When Ti4InC2As (P-6m2) is calculated with DFT (r2SCAN), the electron-phonon resistivity at 300 K is 25.5 micro-ohm cm.

When Ta4Nb2C3 (P3m1) is calculated with DFT (r2SCAN), the electron-phonon resistivity at 300 K is 17.4 micro-ohm cm.

When BaAl2AuZn (I4mm) is calculated with DFT (r2SCAN), the electron-phonon resistivity at 300 K is 42.0 micro-ohm cm.

When La2In3Sn (Cm) is calculated with DFT (r2SCAN), the electron-phonon resistivity at 300 K is 86.1 micro-ohm cm.

When Nb2W2CN3 (Pmm2) (on the lattice of V2W2CN3) is calculated with DFT-PBEsol, the electron-phonon resistivity at 300 K is 29.6 micro-ohm cm.

When NiB (Pnma) is calculated with DFT-PBEsol, the electron-phonon resistivity at 300 K is 14.9 micro-ohm cm. Experimentally, NiB (Cmcm) has a resistivity of 50 μΩ cm (298 K).

When MoZnAl2 (I4/mmm) is calculated with DFT (r2SCAN) (remark: doubtful), the electron-phonon resistivity at 300 K is 13.8 micro-ohm cm.

We ran DFT-PBEsol on ZrTi3Cu4 (P4mm) and found that its electron-phonon resistivity at 300 K is 20.4 micro-ohm cm.

When TaZr2TiN4 (Pmm2) is calculated with DFT-PBEsol, the electron-phonon resistivity at 300 K is 19.9 micro-ohm cm.

We ran DFT (r2SCAN) on L21 Cu2ZnAl and found that its electron-phonon resistivity at 300 K is 4.2 micro-ohm cm.

We ran DFT (r2SCAN) on MgPtIn (F-43m) and found that its electron-phonon resistivity at 300 K is 6.6 micro-ohm cm.

When HfTiNbSn (P4mm) is calculated with DFT (r2SCAN), the electron-phonon resistivity at 300 K is 35.1 micro-ohm cm.

When TaNbMo6 (Amm2) is calculated with DFT (r2SCAN), the electron-phonon resistivity at 300 K is 5.0 micro-ohm cm.

We ran DFT (r2SCAN) on LiPdP (F-43m) and found that its electron-phonon resistivity at 300 K is 16.4 micro-ohm cm.

We ran DFT (r2SCAN) on La2Rh3Ni (R-3m) and found that its electron-phonon resistivity at 300 K is 31.6 micro-ohm cm.

We ran DFT (r2SCAN) on IrPt3 (Pmmm) and found that its electron-phonon resistivity at 300 K is 16.9 micro-ohm cm.

We ran DFT-PBEsol on ZrPd2Cu (I4/mmm) (on the lattice of ZrPd2Au) and found that its electron-phonon resistivity at 300 K is 13.3 micro-ohm cm.

When B2 RuAl (Pm-3m) is calculated with DFT (r2SCAN), the electron-phonon resistivity at 300 K is 6.8 micro-ohm cm. Experiment gives it a resistivity of 14.3 μΩ cm (polycrystal, 300 K, van der Pauw).

We ran DFT (r2SCAN) on YPd6Ga (P4/mmm) and found that its electron-phonon resistivity at 300 K is 28.7 micro-ohm cm.

We ran DFT (r2SCAN) on Sc3Ru2Si (P4/mmm) and found that its electron-phonon resistivity at 300 K is 8.7 micro-ohm cm.

We ran DFT-PBEsol on MgCuTe2 (Amm2) and found that its electron-phonon resistivity at 300 K is 52.4 micro-ohm cm.

We ran DFT (r2SCAN) on WMo3 (P4/nmm) and found that its electron-phonon resistivity at 300 K is 6.4 micro-ohm cm.

We ran DFT (r2SCAN) on LaPd2Al (Pmmn) and found that its electron-phonon resistivity at 300 K is 26.3 micro-ohm cm.

We ran DFT-PBEsol on Ta4Si2CN (P-3m1) and found that its electron-phonon resistivity at 300 K is 29.1 micro-ohm cm.

When W2Mo3C5 (P-6m2) is calculated with DFT-PBEsol, the electron-phonon resistivity at 300 K is 9.0 micro-ohm cm.

We ran DFT-PBEsol on Hf4CoSi (I422) and found that its electron-phonon resistivity at 300 K is 108.7 micro-ohm cm.

We ran DFT (r2SCAN) on Sr2AuGe (Amm2) and found that its electron-phonon resistivity at 300 K is 65.0 micro-ohm cm.

We ran DFT (r2SCAN) on RuNi2Cu (P-6m2) and found that its electron-phonon resistivity at 300 K is 9.8 micro-ohm cm.

When IrGaAl2 (Cmcm) (on the lattice of CoGaAl2) is calculated with DFT (r2SCAN), the electron-phonon resistivity at 300 K is 21.1 micro-ohm cm.

When CaLaZn4 (F-43m) is calculated with DFT (r2SCAN), the electron-phonon resistivity at 300 K is 32.3 micro-ohm cm.

We ran DFT-PBEsol on SrZnSi (P63/mmc) (on the lattice of BaZnSi) and found that its electron-phonon resistivity at 300 K is 71.6 micro-ohm cm.

We ran DFT-PBEsol on Ta2V3Mo (R-3m) and found that its electron-phonon resistivity at 300 K is 19.5 micro-ohm cm.